DFT results

Compound & Symmetry & Case & Theory & Remark & E$_f$ [eV atom⁻¹] & experiment \\
\hline
LuNiSi3 & Cmmm & - & HSEsol & - & -0.76 & - \\
In$_2$Ba$_2$Se$_5$ & #61 & - & DFT-PBEsol & - & -1.26 & - \\
B2 PtSc & #221 & - & r2SCAN+D4 & - & -1.31 & formation enthalpy -209.6 kJ/mol \\
orthorhombic chromium monoboride & - & - & r2SCAN+D4 & - & -0.46 & formation enthalpy -75.31 kJ/mol (298 K) \\
Eu$_2$O$_2$(SO$_4$) (europium oxysulfate) & #15 & - & optB86b-vdW & - & -2.53 & - \\
TlGaTe$_2$ (thallium gallium ditelluride) & #140 & - & r2SCAN+rVV10, corrected for spin-orbit coupling & - & -0.40 & - \\
α-trilithium nitride & - & - & AM05 & - & -0.33 & formation enthalpy -164 kJ/mol, or -0.425 eV/atom \\
rutile-type nickelous fluoride & - & lattice parameters and atomic positions from r2SCAN+U & RPA & from ferromagnetic fcc Ni and F₂ molecules & -2.13 & formation enthalpy -157.2 kcal/mol (298 K) \\
Co$_3$CeB$_2$ & #191 & - & r2SCANh & - & -0.31 & - \\
TiBr$_2$ (titanium(II) bromide) & #164 & - & RPBE & it relaxed far from the starting structure & -1.05 & formation enthalpy -405.43 kJ/mol (powder, 298 K) \\
Ca$_4$LaO(BO$_3$)$_3$ (lanthanum calcium oxoborate) & #8 & - & revPBE & - & -2.85 & - \\
tetragonal thallium monosulfide & #140 & - & DFT-PBE & - & -0.20 & formation enthalpy -52.72 kJ/mol (298 K) \\
L12 IrMn$_3$ & - & - & optB86b-vdW & - & -0.20 & - \\
calomel (mercury monochloride) & - & - & PET-OMat (a learned potential that was trained on PBE), at its own relaxed structure and not DFT's & - & -0.54 & formation enthalpy -265.22 kJ/mol for Hg2Cl2 (298 K) \\
colquiriite lithium calcium aluminium fluoride & - & - & rev-vdW-DF2 & - & -3.72 & - \\
AuHf$_2$ & #139 & - & MS2 & - & -0.46 & - \\
ferroelectric tin hexathiohypodiphosphate & - & - & r2SCAN+D3 & - & -0.43 & - \\
Os$_2$Si$_3$ (osmium sesquisilicide) & #60 & - & SCAN & - & -0.45 & formation enthalpy -49.5 kcal/mol (298 K) \\
Al$_5$Co$_2$ & #194 & - & MS2 & - & -0.37 & formation enthalpy -70 kcal/mol, or -0.434 eV/atom (298 K) \\
hexagonal pentatitanium trisilicide & - & - & DFT (r2SCAN) & - & -0.80 & formation enthalpy -577.8 kJ/mol (hexagonal) \\
defect chalcopyrite cadmium indium telluride & - & - & vdW-DF2 & - & -0.39 & - \\
Th$_2$S$_3$ (dithorium trisulfide) & #62 & - & LAK & - & -2.23 & formation enthalpy -1083.7 kJ/mol (298 K) \\
PbTl$_4$Te$_3$ & #140 & - & hybrid DFT (HSE06) & - & -0.38 & - \\
BeI$_2$ (beryllium diiodide) & #142 & - & r2SCAN+rVV10, corrected for spin-orbit coupling & - & -0.63 & BeI2 (phase not stated): formation enthalpy -188.7 kJ/mol (298 K) \\
zabuyelite (Li2CO3) & C2/c & - & MS2 & - & -1.93 & formation enthalpy -1200 kJ/mol (thermochemical compilation) \\
K$_2$ReH$_9$ (potassium enneahydridorhenate) & #189 & - & DFT (r2SCAN) & - & -0.33 & - \\
Sc2Al & P63/mmc & - & r2SCAN+rVV10 & - & -0.38 & - \\
CsYCdSe3 & Cmcm & - & B3LYP & - & -1.60 & - \\
EuK$_2$GeSe$_5$ & #14 & - & B3LYP & - & -1.17 & - \\
monoclinic gallium monotelluride & #12 & - & r2SCAN+D3 & - & -0.42 & formation enthalpy -78 kJ/mol, or -0.40421 eV/atom (298 K, calorimetry) \\
NaB$_3$O$_5$ (sodium triborate) & #14 & - & r2SCANh & - & -2.58 & formation enthalpy -2299.1 kJ/mol (monoclinic, 298 K) \\
anti-ReO3 tricopper nitride & - & - & BEEF-vdW & - & 0.32 & formation enthalpy 17.8 kcal/mol (298 K) \\